When MnP-type iron monoarsenide (Pnma, no. 62) (biaxially strained by +0.75% in the (100) plane) is calculated with DFT-PBEsol, the first-shell As bond distance (max.) is 2.470 Å and the strain along the (100) plane normal is -0.589 %.

When ZnCd₂S₂Se (P3m1, no. 156) is calculated with DFT-PBE, the formation energy from the elements is -0.66 eV/atom.

We ran revTPSS on Ta2W3N5 (Cm) and found that its density of states N(E) averaged over approximately EF ± 0.2 eV is 0.424 states/eV per atom.

When GdPtPdAs₂ (P4/nmm, no. 129) is calculated with PBE+U, the net magnetization is 0.00 μ_B/atom.

We ran DFT-PBE on a sheet of Mo₂ZrSe₆ (lattice fixed to that of Hf₂ZrSe₆) and found that its work function is 5.53 eV.

We ran EAM (force field) on PdAuAg₆ (P4/mmm, no. 123) (biaxially strained by -1.6% in the (001) plane) and found that its energy difference ΔE with respect to the unstrained lattice is 2.757 meV per atom and its mean in-plane stress σ∥ (positive = tensile) is -1.756 GPa.

In the lab, Ba2YNbO6 (Fm-3m) shows a band gap of 3.8 eV (powder, diffuse reflectance). When cubic double perovskite barium yttrium niobate is calculated with GW (G0W0@PBE), the calculated Eg is 4.49 eV.

When spinel CdAl2S4 (Fd-3m) is calculated with SevenNet-0 (machine-learned potential), the arithmetic mean of the Voigt and Reuss shear moduli is 27.75 GPa, the polycrystalline Young's modulus (Hill) is 75.03 GPa, the elastic stiffness constant C11 is 103.5 GPa, the elastic stiffness constant C12 is 74.96 GPa and the elastic stiffness constant C44 is 43.20 GPa.

We ran PET-MAD-S 1.6 (machine-learned potential) on B₂NP (R3m, no. 160) (+2.4% strain applied along the [0001] axis) and found that its volume per atom is 9.0 Å3/atom.

We ran vdW-DF-cx on ordered Sn₀.₅Ge₀.₅S₀.₅Se₀.₅ (R3m, no. 160) (remark: doubtful: it relaxed to a cell whose proportions differ from the given one's by over 8%; without LO-TO splitting) and found that its ω_max(Γ) is 204 1/cm.

In the lab, GaP (F-43m) shows a highest zone-centre phonon of 367 cm⁻¹ (zinc blende, Raman spectroscopy). We ran DFT-PBEsol on zinc blende gallium monophosphide (remark: without LO-TO splitting) and found that its ω_max(Γ) is 365 1/cm.

When CrFeHgZn (P4mm) (at 8 GPa) is calculated with DFT-PBEsol (remark: not the ground state), the net magnetization is 1.30 μ_B/atom.

We ran r2SCAN+D3(BJ) on BiSb₃SeTe₅ (Cm, no. 8) (biaxially strained by -2% in the (001) plane) and found that its energy difference ΔE with respect to the unstrained lattice is 6.614 meV per atom and its mean in-plane stress σ∥ (positive = tensile) is -1.666 GPa.

When GeSi₂ (C2/m, no. 12) (uniaxial [100] strain of +3%, laterally clamped) is calculated with HSE06@PBE, the calculated direct gap Eg,dir is 0.849 eV.

Experiment gives MoSe1.5Te0.5 (alloy, P63/mmc) an optical gap of 1.42 eV (1 layer, photoluminescence peak). When ordered MoSe₁.₅Te₀.₅ (P3m1, no. 156) (biaxially strained by -1.2% in the (0001) plane) is calculated with HSE06@PBE, the calculated Eg is 0.85 eV.

When ordered PtS₀.₅Se₁.₅ (P3m1, no. 156) is calculated with TPSS, the density of states N(E) averaged over approximately EF ± 0.2 eV is 0.196 states/eV per atom.

We ran DFT-PBEsol on AuSn₈Sb (C222, no. 21) (biaxially strained by +4.5% in the (100) plane) (remark: doubtful) and found that its density of states N(E) averaged over approximately EF ± 0.2 eV is 0.559 states/eV per atom.

When GeSi₂O₆ (C2, no. 5) ((100) in-plane biaxial strain of +1.5%, no out-of-plane cell relaxation) is calculated with HSE06@PBE, the calculated direct gap Eg,dir is 6.441 eV.

We ran PET-MAD-S 1.6 (machine-learned potential) on rock salt zirconium(III) nitride (biaxially strained by +1.2% in the (001) plane) and found that its frequency of the lowest Γ-point optical mode (negative values denote imaginary frequencies) is 443.5 1/cm.

When Si2CGe (R3m) (+1% uniaxial strain along [0001]) is calculated with DFT-PBE, the unit cell dimension a is 3.426 Å, the unit-cell parameter c is 18.13 Å, the density is 3.806 g/cm3, the average distance from each atom to its closest neighbor is 2.048 Å and the minimum first-shell distance around Si is 1.919 Å.

We ran DFT-PBEsol on ordered In₀.₅Ga₀.₅Sb (P3m1, no. 156) (biaxially strained by +2% in the (0001) plane) and found that its volume per atom is 32.3 Å3/atom.

We ran r2SCAN+rVV10 on SnS2 (Fd-3m) and found that its total-energy difference E − E_P63mc is 2.05 meV per atom.

As measured, NaFeF3 (Pnma) has an ordered moment of 4.25 μB (for Fe, at 2 K, by neutron diffraction, on a powder). We ran PBE+U on sodium iron trifluoride (NaFeF₃) (Cmcm, no. 63) and found that its maximum local spin moment is 3.780 μB.

When a sheet of Sb2Te3 (+4% uniaxial strain in its plane, at right angles to a shortest lattice vector) is calculated with DFT (LDA), the electron affinity (EA) is 4.30 eV.

We ran DFT-PBE on a sheet of VSnSe₄ and found that its net magnetization is 0.13 μ_B/atom.

Experimentally, unstrained KMgSb (P4/nmm) has a volume of 31.65 Å³/atom (diffraction). We ran rSCAN on KMgSb (P4/nmm, no. 129) (biaxially strained by -1.5% in the (001) plane) and found that its volume per atom is 31.4 Å3/atom.

When ordered Sr₂Hg₀.₅Cd₀.₅Ge (R-3m, no. 166) (biaxially strained by -1% in the (11-20) plane) is calculated with DFT-PBE, the energy difference ΔE with respect to the unstrained lattice is 1.325 meV per atom and the mean in-plane stress σ∥ (positive = tensile) is -0.705 GPa.

When BaTiO3 (P4mm) is measured, the band gap is 3.3 eV (n-type). We ran DFT-r2SCAN on BaTiO3 (Amm2) (+1% biaxial strain in the (001) plane) and found that its calculated Eg is 2.75 eV.

When LiOH (P4/nmm) (+2% biaxial strain in the (001) plane, other dimensions held) is calculated with rev-vdW-DF2, the calculated direct gap Eg,dir is 4.000 eV.

When Mg₃PAs (Pmm2, no. 25) is calculated with DFT-PBE (remark: doubtful), the electron band mass is 0.19 m_0.

When CoNi₂Cu₃Sn₂ (Pm, no. 6) (+1.5% strain applied along the [100] axis) is calculated with DFT (LDA), the volume per atom is 12.7 Å3/atom.

Experimentally, unstrained Ru2FeSi (Heusler, L21/B2, Fm-3m) has an ordered moment of 3.7 μB (for Fe, 4.2 K). When Ru₂FeSi (Fm-3m, no. 225) (lattice fixed to that of Ru₂GeSi) is calculated with RPBE, the mean Fermi speed is 3.358 10⁵ m/s, the near-EF spin polarization is 66.72 % and the maximum local spin moment is 3.065 μB.